{"formula": "Ta-Ni compound TaNi3", "sg": "P2_1/m, no. 11", "xc": "optB86b-vdW", "mean atomic volume [Å3/atom]": 12, "observed": "TaNi3 (Pmmn): volume = 12.34 Å³/atom (diffraction)"}
{"formula": "Ba3Dy2P4S16", "sg": "Pbcn", "case": "on the r2SCAN structure", "xc": "G0W0 and the Bethe-Salpeter equation, for the lowest exciton, which may be dark or indirect", "remark": "4f levels left out", "calculated optical gap [eV]": 3.76}
{"formula": "cadmium orthosilicate (Cd2SiO4)", "sg": "Fddd, no. 70", "xc": "B3LYP, Reuss's bound, as under hydrostatic pressure", "B_0 [GPa]": 106, "observed": "bulk modulus = 119.5 GPa (thenardite structure, high-pressure structure refinement)"}
{"formula": "gadolinium silicide Gd5Si3", "sg": "P6_3/mcm, no. 193", "xc": "PBE+D3", "E_form [eV per atom]": -0.7}
{"formula": "MnSO4", "sg": "Cmcm", "xc": "revPBE+D3", "remark": "D3 may have made this false", "mean atomic volume [Å3/atom]": 12, "observed": "volume = 12.09 Å³/atom (diffraction)"}
{"formula": "europous fluoride (EuF2)", "sg": "Fm-3m, no. 225", "xc": "vdW-DF-cx", "isotropic modulus of rigidity [GPa]": 30.4, "E (polycrystalline average) [GPa]": 80.0, "ν_iso": 0.316, "elastic constant C11 [GPa]": 116, "elastic constant C12 [GPa]": 50.6, "elastic constant C13 [GPa]": 50.6, "observed": "shear modulus = 30.81 GPa (fluorite, 300 K, Hill average, ultrasonic pulse), Poisson's ratio = 0.294 (fluorite, single crystal, 300 K, Hill average of single-crystal constants, ultrasonic pulse), C11 = 107.4 GPa (fluorite, single crystal, 300 K, ultrasonic), C12 = 43.4 GPa (fluorite, single crystal, 300 K, ultrasonic)"}
{"formula": "B19 PtTi", "xc": "revPBE+D3", "net magnetization [Bohr magnetons per atom]": 0.0}
{"formula": "Heusler SnTiRu2", "sg": "Fm-3m, no. 225", "xc": "PET-MAD (a learned potential that was trained on r2SCAN), at its own relaxed structure and not DFT's", "E_form [eV per atom]": -0.7}
{"formula": "Ho-Ir compound HoIr", "sg": "Pm-3m, no. 221", "xc": "r2SCANh", "remark": "in its own antiferromagnetic order; 4f moments left out", "net magnetization [Bohr magnetons per atom]": 0.0}
{"formula": "trigonal tellurium", "sg": "P3_121, no. 152", "xc": "DFT-r2SCAN", "mean atomic volume [Å3/atom]": 36, "observed": "volume = 33.99 Å³/atom (diffraction)"}
{"formula": "chromium monoboride (CrB)", "sg": "Cmcm, no. 63", "xc": "DFT-r2SCAN", "mean atomic volume [Å3/atom]": 8, "observed": "volume = 8.55 Å³/atom (diffraction)"}
{"formula": "LiSrAlF6", "sg": "P-31c", "xc": "revPBE", "isotropic modulus of rigidity [GPa]": 27.6, "E (polycrystalline average) [GPa]": 70.4, "ν_iso": 0.274, "elastic constant C11 [GPa]": 87.3, "elastic constant C12 [GPa]": 30.5, "elastic constant C13 [GPa]": 36.2, "observed": "Young's modulus = 109 GPa (trigonal, 300 K)"}
{"formula": "barium zinc vanadium oxide Ba2ZnV2O8", "sg": "P2_1/c, no. 14", "xc": "r2SCAN+D4", "mean atomic volume [Å3/atom]": 15, "observed": "volume = 15.12 Å³/atom (diffraction)"}
{"formula": "Na3WO4Cl", "sg": "P4/nmm", "xc": "DFT-HSE06", "a-axis lattice constant [Å]": 7.528, "c-axis lattice parameter [Å]": 5.362, "observed": "a = 7.518, c = 5.36 Å (293 K, diffraction)"}
{"formula": "LBO (LBO)", "xc": "r2SCAN+D3", "calculated smallest direct gap [eV]": 7.22, "observed": "band gap = 7.78 eV (298 K, direct)"}
{"formula": "gamma-Ni31Si12", "xc": "r2SCAN+D4", "E_form [eV per atom]": -0.5, "observed": "formation enthalpy = -1850 kJ/mol, or -0.4459 eV/atom"}
{"formula": "orthorhombic Fe7C3", "sg": "Pnma, no. 62", "xc": "revPBE", "a-axis lattice constant [Å]": 4.541, "unit-cell parameter b [Å]": 6.892, "c-axis lattice parameter [Å]": 11.795, "observed": "a = 4.537, b = 6.892, c = 11.913 Å (diffraction, on the paper's own axes)"}
{"formula": "pyrite ferrous disulfide", "sg": "Pa-3, no. 205", "xc": "DFT-r2SCAN", "remark": "of the electrons alone, at long wavelengths", "refr. index": 3.89, "birefringence": 0.000, "observed": "refractive index = 2.6 (at 550 nm)"}
{"formula": "α-BiB3O6", "sg": "C2", "xc": "DFT-r2SCAN", "a-axis lattice constant [Å]": 7.095, "unit-cell parameter b [Å]": 5.064, "c-axis lattice parameter [Å]": 6.546, "lattice angle β [°]": 105.17, "observed": "a = 7.12, b = 4.995, c = 6.508 Å (four-circle X-ray diffraction, on the paper's own axes)"}
{"formula": "orthorhombic molybdenum hemicarbide", "xc": "BEEF-vdW", "E_form [eV per atom]": -0.1, "observed": "formation enthalpy = -52.3 kJ/mol (orthorhombic, 298 K)"}
{"formula": "CdMoTeO6", "sg": "P-421m", "xc": "r2SCANh", "calculated smallest direct gap [eV]": 4.40, "observed": "band gap = 3.59 eV (tetragonal)"}
{"formula": "awaruite (Ni3Fe)", "xc": "optB86b-vdW", "a-axis lattice constant [Å]": 3.514, "observed": "a = 3.55 Å (cP4)"}
{"formula": "Pt2Al3", "sg": "P-3m1", "xc": "rVV10", "mean atomic volume [Å3/atom]": 17}
{"formula": "cobalt triantimonide (CoSb3)", "sg": "Im-3, no. 204", "xc": "PBE+U", "elastic constant C33 [GPa]": 179, "elastic constant C44 [GPa]": 49.0, "elastic constant C66 [GPa]": 49.0}
{"formula": "zinc-blende copper monochloride", "sg": "F-43m, no. 216", "case": "with r2SCAN cell and atomic positions", "xc": "HISS", "calculated smallest direct gap [eV]": 3.12, "observed": "band gap = 3.43 eV (zincblende, 4.2 K, direct)"}
{"formula": "CuAs2O4", "sg": "P42/mbc", "xc": "HSE06+D3, on the crystal relaxed again in that", "remark": "relaxed again to a volume 8% smaller than its ground state's", "elastic constant C33 [GPa]": 176, "elastic constant C44 [GPa]": 19.2, "elastic constant C66 [GPa]": 31.4}
{"formula": "farringtonite (magnesium orthophosphate)", "xc": "r2SCANh", "a-axis lattice constant [Å]": 5.074, "unit-cell parameter b [Å]": 8.187, "c-axis lattice parameter [Å]": 8.825, "lattice angle β [°]": 120.90, "observed": "a = 10.215, b = 4.739, c = 5.907 Å (chopinite (Mg-sarcopside), Mg3(PO4)2-II, 298 K, P21/a setting, powder XRD, on the paper's own axes)"}
{"formula": "corundum-type Ti2O3", "sg": "R-3c", "xc": "PBE+D3", "speed of sound for longitudinal waves [km s⁻¹]": 8.58, "shear sound velocity [km s⁻¹]": 4.36, "Debye temperature θ_D [K]": 668, "observed": "longitudinal speed of sound = 8.535 km/s (α-Al2O3 type, 296 K, Hill average of single-crystal constants, ultrasonic pulse), transverse speed of sound = 4.529 km/s (α-Al2O3 type, 300 K, Hill average of single-crystal constants, ultrasonic pulse), Debye temperature = 674 K (corundum, calorimetric)"}
{"formula": "kyawthuite (BiSbO4)", "sg": "C2/c", "xc": "DFT-PBE", "highest Γ-point phonon frequency including LO-TO splitting [cm^-1]": 712}
{"formula": "wurtzite ZnS", "sg": "P63mc", "xc": "DFT-PBE", "isotropic modulus of rigidity [GPa]": 32.7, "E (polycrystalline average) [GPa]": 84.8, "ν_iso": 0.296, "elastic constant C11 [GPa]": 115, "elastic constant C12 [GPa]": 51.2, "elastic constant C13 [GPa]": 38.6, "observed": "shear modulus = 33.3 GPa (single crystal), Young's modulus = 87.3 GPa (single crystal), Poisson's ratio = 0.31 (single crystal), C11 = 131.2 GPa, C12 = 66.3 GPa, C13 = 50.9 GPa"}
{"formula": "erlichmanite (osmium(IV) sulfide)", "xc": "optB86b-vdW", "mean atomic volume [Å3/atom]": 15, "observed": "volume = 14.79 Å³/atom (diffraction)"}
{"formula": "eta-Ni2Ti4O", "xc": "PBE0", "net magnetization [Bohr magnetons per atom]": 0.6}